With PBE+D3, we obtain for NaBa4Sb3O12 (space group No. 229) an average volume per atom of 14 Å³ per atom. When it is measured, the volume is 14.18 Å³/atom (298 K, diffraction). With RPBE, we obtain for tetragonal pentamolybdenum trisilicide (space group No. 140) an average volume per atom of 15 Å³ per atom. As measured, it has a volume of 14.17 Å³/atom (diffraction). Calculations on perovskite YTiO3 (space group Pnma) with r²SCAN+U, at 300 K with vibrations yield an average volume per atom of 12 Å³ per atom. In the lab, it shows a volume of 11.47 Å³/atom (127 K, diffraction). With r²SCANh, we obtain for tantalum tetrachloride (space group No. 12) an average volume per atom of 26 Å³ per atom. In experiments on it, the volume is 24.57 Å³/atom (diffraction). Calculations on A15 Mo3Ga (space group Pm-3n) with r²SCAN+rVV10 yield an average volume per atom of 15 Å³ per atom. In experiments on it, the volume is 15.06 Å³/atom (65 K, diffraction). Calculations on MnP-type IrSi (space group Pnma) with DFT-PBEsol yield an average volume per atom of 14 Å³ per atom. Measurements on it find a volume of 13.99 Å³/atom (diffraction). With vdW-DF3-opt2, we obtain for EuGa2Se4 (space group No. 70) an average volume per atom of 26 Å³ per atom. In experiments on it, the volume is 26.18 Å³/atom (diffraction). With vdW-DF-cx, we obtain for rhenium(VII) oxide (space group No. 19) an average volume per atom of 15 Å³ per atom. Experimentally, it has a volume of 14.38 Å³/atom (diffraction). With HSE06+D3, we obtain for Na2SiO3 (space group Cmc21) an average volume per atom of 12 Å³ per atom. In experiments on it, the volume is 12.58 Å³/atom (diffraction). Calculations on cubic rubidium sulfide with rev-vdW-DF2 yield an average volume per atom of 38 Å³ per atom. Measurements on Rb2S (Fm-3m) find a volume of 37.31 Å³/atom (diffraction). With r²SCAN+D4, we obtain for KSb (space group No. 14) an average volume per atom of 38 Å³ per atom. As measured, it has a volume of 37.95 Å³/atom (diffraction). With MS2, we obtain for awaruite (FeNi3) an average volume per atom of 11 Å³ per atom. Experimentally, it has a volume of 11.14 Å³/atom (diffraction). Calculations on monoclinic lithium zirconate (space group No. 15) with MACE-MPA-0 (a learned potential that was trained on PBE), at its own relaxed structure and not DFT's yield an average volume per atom of 10 Å³ per atom. With vdW-DF3-opt2, we obtain for α-germanium telluride an average volume per atom of 27 Å³ per atom. In experiments on GeTe (Fm-3m), the volume is 26.81 Å³/atom (diffraction). With DFT-PBEsol, we obtain for EuOs4Sb12 (space group Im-3) an average volume per atom of 24 Å³ per atom. With BEEF-vdW, we obtain for monoclinic molybdenum dioxide an average volume per atom of 11 Å³ per atom. In the lab, it shows a volume of 10.96 Å³/atom (diffraction).